GeI$_3$ in R$\bar{3}$, (10$\bar{1}$0) plane strained biaxially by -1.5% | r2SCAN+D3(BJ) | volume per atom 41.8 Å³/atom
NiFe$_7$ in Cmmm, (001) plane strained biaxially by +1.2% | PBEsol | magnetic moment 2.01 μ_B/atom
Zn$_2$SiTe$_4$ in I$\bar{4}$2m | PBEsol | bulk modulus B 33 GPa
CuAu-I In$_{0.5}$Al$_{0.5}$As, external pressure of 2 GPa | r2SCAN | unit-cell parameter a 4.120 angstrom | lattice parameter c 5.837 angstrom | calculated density 4.888 g/cm³ | mean distance to the closest neighbouring atom 2.490 angstrom
AlPtYGe in Cmcm, -4.5% (001) biaxial strain, out-of-plane dimension fixed | PBEsol | electronic DOS in a window of about ±0.2 eV centered on the Fermi energy 0.421 states/eV per atom | total energy per atom referenced to zero strain 69.71 meV atom⁻¹ | half-trace of the in-plane stress tensor (compression negative) -14.54 GPa
Ca$_5$P$_8$ in C2/m | SevenNet-0 (machine-learned potential) | volume per atom 22.6 Å³/atom
RhC$_6$N$_6$H$_3$ in P$\bar{3}$1m, +2.4% (0001) biaxial strain, out-of-plane dimension fixed | HSE06 | theoretical E$_g$^dir 6.830 eV | directional harmonic mean hole mass ⟨1/m$_h$*⟩⁻¹ 3.247 m₀ | total energy per atom referenced to zero strain 5.660 meV atom⁻¹ | half-trace of the in-plane stress tensor (compression negative) 2.661 GPa
CdBa$_2$Br$_6$ in P$\bar{3}$1m | revTPSS | theoretical E$_g$^dir 3.470 eV
GaCrCu$_2$O$_4$ in P$\bar{3}$m1, parallel spin alignment | BLYP | theoretical band-gap energy 0.89 eV; vs experimental value: CuGa0.5Cr0.5O2 (alloy, rhombohedral delafossite, R-3m): optical gap 3.2 eV (film, 10 K, UV-Vis transmittance)
Mg$_2$SnCa$_2$Se$_5$ in I4mm | r2SCAN | directional harmonic mean hole mass ⟨1/m$_h$*⟩⁻¹ 0.105 m₀
Sc2Cu6Ge in C2/m, +3% uniaxial strain along [100], other dimensions held | r2SCAN (remark: doubtful) | total energy per atom referenced to zero strain 7.580 meV atom⁻¹
BiSc$_2$SbO$_8$ in Cmmm | SevenNet-0 (machine-learned potential) | modulus of rigidity (Hill average) 69.92 GPa | aggregate Young's modulus Y (VRH) 181.6 GPa | Hill-averaged Poisson ratio 0.299 | longitudinal wave speed c$_L$ in a polycrystal 6.411 km/s | v$_t$ (polycrystal) 3.434 km/s | Debye temperature from elastic constants 488.1 K